{"formula": "monoclinic Au4MnTi", "sg": "C2/m, #12", "xc": "SevenNet-l3i5 (machine-learned potential)", "Hill-averaged shear modulus GH [GPa]": 20.61, "polycrystalline Young's modulus (Hill) [GPa]": 58.34, "Voigt-Reuss-Hill Poisson ratio ν_VRH": 0.416, "polycrystalline P-wave velocity [km s⁻¹]": 3.163, "aggregate shear-wave velocity VS [km s⁻¹]": 1.202, "elastic-constant Debye temperature TD [K]": 157.0}
{"formula": "rhombohedral CaF6Mn", "sg": "R-3, #148", "case": "under biaxial strain of +1.5% in the (0001) plane, other dimensions fixed", "xc": "HISS", "largest local magnetic moment (spin contribution) [Bohr magnetons]": 2.651}
{"formula": "monoclinic CH4", "sg": "C2/c, #15", "xc": "HSE06+BSE", "binding energy E_bind of the lowest momentum-direct exciton [eV]": 1.860, "lowest bright exciton energy [eV]": 7.502, "index of refraction at 589 nm (excitons included)": 1.499}
{"formula": "rhombohedral GaIn2N4Sc", "sg": "R3m, #160", "xc": "HSE06", "computed smallest valence-to-conduction band gap at the same k-point [eV]": 2.473}
{"formula": "orthorhombic CoInMoRh5", "sg": "Pmmm, #47", "xc": "PBEsol", "magnetic moment [μB/atom]": 0.06}
{"formula": "tetragonal CdNbPt2", "sg": "P4/mmm, #123", "xc": "LDA", "remark": "without LO-TO splitting", "maximum zone-center phonon frequency (no LO-TO splitting) [1/cm]": 236}
{"formula": "tetragonal AuIn5S4Se4", "sg": "P-42m, #111", "case": "fixed AgIn5S4Se4 cell", "xc": "r²SCAN", "mean NN distance [Å]": 2.541, "average distance from the Au site to its 4 nearest neighbors [Å]": 2.620}
{"formula": "tetragonal CuMn", "sg": "P4/mmm, #123", "xc": "r²SCAN", "remark": "doubtful: it relaxed to a cell whose proportions differ from the given one's by over 8%", "DOS within ~0.4 eV of EF [states/eV per atom]": 0.409, "maximum phonon frequency at Γ (simulation cell) [1/cm]": 250.3, "largest local magnetic moment (spin contribution) [Bohr magnetons]": 3.925}
{"formula": "Ag2ScInS4", "sg": "I-4", "xc": "r²SCAN", "length of lattice vector a [Å]": 5.836, "lattice parameter c [Å]": 11.46, "crystallographic density Dx [g/cc]": 4.285, "mean NN distance [Å]": 2.483, "min. In–1NN distance [Å]": 2.473, "maximum distance from In to its first-shell neighbors [Å]": 2.473}
{"formula": "rhombohedral SSeSr2", "sg": "R-3m, #166", "xc": "rSCAN", "remark": "doubtful: it includes the strain energy of another functional's geometry", "ΔE relative to P4/mmm [meV atom⁻¹]": -8.29}
{"formula": "Mg2TiO4", "sg": "Pbam", "lab value": "Mg2TiO4 (alloy, Fd-3m): formation enthalpy -2163 kJ/mol, or -3.203 eV/atom (298 K, quoted from thermochemical tables)", "xc": "r²SCAN", "ΔHf [eV per atom]": -3.10}
{"formula": "rhombohedral Mg2SSe4Zn3", "sg": "R3m, #160", "xc": "PBEsol", "remark": "without LO-TO splitting", "maximum zone-center phonon frequency (no LO-TO splitting) [1/cm]": 347}
{"formula": "cubic In8Ni3Pd", "sg": "Pm-3m, #221", "xc": "LDA", "mixing energy relative to PdIn2 and NiIn2 in the Fm-3m structure [meV atom⁻¹]": 3.442}
{"formula": "B19 MoRh", "sg": "Pmma, #51", "case": "under uniaxial strain of +1.2% in the [010] direction", "xc": "PBEsol", "volume [Å3/atom]": 14.3}
{"formula": "cubic Cu4NiSn", "sg": "F-43m, #216", "xc": "MS1", "volume [Å3/atom]": 12.8}
{"formula": "rhombohedral BiKTe2", "sg": "R3m, #160", "xc": "PBEsol", "ΔHf [eV per atom]": -0.59}
{"formula": "monoclinic Au2CuFrTe2", "sg": "C2/m, #12", "xc": "TASK", "CBM effective mass [mₑ]": 0.30}
{"formula": "CaCu2Ga3", "sg": "P6/mmm", "xc": "PBEsol", "electron-phonon resistivity at 300 K [μΩ cm]": 10.7}
{"formula": "orthorhombic HfN3TiZr", "sg": "Imm2, #44", "xc": "MACE-MPA-0 (machine-learned potential)", "volume [Å3/atom]": 11.3}
{"formula": "tetragonal CuGa2Ta", "sg": "P4/mmm, #123", "xc": "LAK", "DOS within ~0.2 eV of EF [states/eV per atom]": 0.205, "⟨vF⟩ [10⁵ m/s]": 7.954}
{"formula": "tetragonal CaPtSiSn2", "sg": "I4mm, #107", "xc": "HSE06", "elastic stiffness coefficient c33 [GPa]": 127.1, "elastic stiffness coefficient c44 [GPa]": 34.18, "Voigt-Reuss-Hill Poisson ratio ν_VRH": 0.330, "polycrystalline P-wave velocity [km s⁻¹]": 4.106, "aggregate shear-wave velocity VS [km s⁻¹]": 2.069, "elastic-constant Debye temperature TD [K]": 244.6}
{"formula": "V4Co4SiGe3", "sg": "P-43m", "xc": "r²SCAN", "volume [Å3/atom]": 13.5}
{"formula": "Mo3S5Te", "sg": "Cm", "xc": "rev-vdW-DF2", "computed bandgap [eV]": 0.75}
{"formula": "Ag3AuAl4", "sg": "P4/mmm", "xc": "HSE06", "computed bandgap [eV]": 0.00}
{"formula": "rhombohedral AlCTa2", "sg": "R3m, #160", "lab value": "AlCTa2 (211 MAX phase, P63/mmc): band gap 0 eV (a metal, no gap)", "xc": "AM05", "computed bandgap [eV]": 0.00}
{"formula": "tetragonal Al4Ru5W", "sg": "P4/mmm, #123", "xc": "TPSS", "volume [Å3/atom]": 13.7}
{"formula": "tetragonal AuCu3Sc4", "sg": "P4/mmm, #123", "case": "fixed Sc4AuZn3 cell", "xc": "PBEsol", "DOS within ~0.2 eV of EF [states/eV per atom]": 0.727}
{"formula": "tetragonal CsMg4P3", "sg": "P4/mmm, #123", "xc": "PBEsol", "incompressibility [GPa]": 31}
{"formula": "tetragonal Br2Cl4K2S", "sg": "I4/m, #87", "xc": "PET-OMAD-S (machine-learned potential)", "ΔHf [eV per atom]": -1.02}
{"formula": "monoclinic FeRh10Ru", "sg": "C2/m, #12", "xc": "vdW-DF2", "remark": "not the ground state", "volume [Å3/atom]": 15.1}
{"formula": "TaSi3Ge4", "sg": "Pm", "xc": "r²SCAN", "ΔHf [eV per atom]": 0.38}
{"formula": "triclinic BaGa4O10Pb3", "sg": "P1, #1", "xc": "evGW@r2SCAN", "computed bandgap [eV]": 4.08}